Task: estimate the PBE result for calcite-type manganese carbonate.
Answer: volume 10.5 Å³ per atom
When it is measured, the volume is 10.29 Å³/atom (295 K, diffraction).

Q: What does r²SCAN give for IrLaH5 [#71]?
A: The net moment is 0.00 μB per atom.

Q: What does r²SCAN give for MnCoSi2N4 [#17]?
A: The energy of formation is -0.88 eV per atom.

Task: estimate the r²SCAN result for FeMnCsTe3 [#25].
Answer: energy of formation -0.56 eV per atom

Task: estimate the r²SCAN result for ScRbS2 [#166].
Answer: density 3.32 g/cm³, energy above competing phases -44 meV/atom and cohesive energy 4.67 eV/atom

Q: What does r2SCAN+rVV10 give for Cu4NbS4Cl [C2]?
A: The volume is 19.6 Å³ per atom.

Q: What does r²SCAN give for ZnRh2Mg [#225]?
A: The net moment is 0.00 μB per atom.

Task: estimate the r²SCAN result for Li4CuCl5 [P2/c].
Answer: computed band gap 3.53 eV

Q: What does r²SCAN give for stishovite (silica) [#136]?
A: The density is 4.27 g/cm³, the energy above competing phases is 143 meV/atom and the cohesive energy is 6.33 eV/atom.
Experimentally, it has a density of 4.3 g/cm³ (stishovite) and a cohesive energy of 1809.7 kJ/mol, or 6.252 eV per atom (stishovite, 298 K, enthalpy of atomisation from thermochemical data).

Task: estimate the r²SCAN result for Fe2VB2 [#115].
Answer: volume 9.3 Å³ per atom

Task: estimate the HSEsol result for MgKP [#215].
Answer: net moment 0.00 μB per atom

Task: estimate the r2SCAN+rVV10 result for Th(SeO3)2 (thorium selenite) [#15].
Answer: volume 15.6 Å³ per atom

Task: estimate the r²SCAN result for BaPb2V2O8 [R-3m].
Answer: density 6.72 g/cm³ and cohesive energy 5.48 eV/atom

Task: estimate the HSE06 result for GaIn4P5 [#4].
Answer: computed band gap 1.64 eV
When Ga0.2In0.8P (alloy, F-43m) is measured, the band gap is 1.54 eV (single crystal, 300 K, direct, absorption).

Q: What does r2SCAN+U give for CsCrC2O6 [#148]?
A: The mean linear thermal expansion at 300 K in the full quasi-harmonic approximation by r2SCAN+U is 11.8 10⁻⁶/K and the share of the other modes' expansion at 300 K that stiffening modes cancel, by r2SCAN+U is 0.0 %.

Q: What does r²SCAN give for BaMo3Se3 [P63/m]?
A: The volume is 22.7 Å³ per atom.

Q: What does r²SCAN give for NaScBe4P4 [P-3m1]?
A: The volume is 15.2 Å³ per atom.

Q: What does PBE give for Sc2CdO4 [#227]?
A: The density is 4.75 g/cm³, the energy above competing phases is -13 meV/atom and the cohesive energy is 5.90 eV/atom.

Task: estimate the isotropic Eliashberg theory in PBEsol result for RuRe [#51].
Answer: superconducting temperature by isotropic Eliashberg theory 1.5 K

Q: What does r²SCAN give for Ni3Ti [#194]?
A: The density is 8.16 g/cm³, the cohesive energy is 5.11 eV/atom and the states at Fermi level is 0.275 per eV per atom.

Q: What does rev-vdW-DF2 give for Cs2TiBr6 [Fm-3m]?
A: The energy to give off solid Br is 1.37 eV per Br atom.

Q: What does r²SCAN give for In3La [#221]?
A: The density is 7.41 g/cm³, the cohesive energy is 3.37 eV/atom and the states at Fermi level is 0.58 per eV per atom.

Task: estimate the r²SCAN result for NiFeV2P2 [#26].
Answer: density 6.71 g/cm³, energy above competing phases -5 meV/atom, cohesive energy 5.01 eV/atom and states at Fermi level 0.08 per eV per atom

Task: estimate the PBE+U result for K3CoF6 (potassium hexafluorocobaltate(III)) [#225].
Answer: volume 16.6 Å³ per atom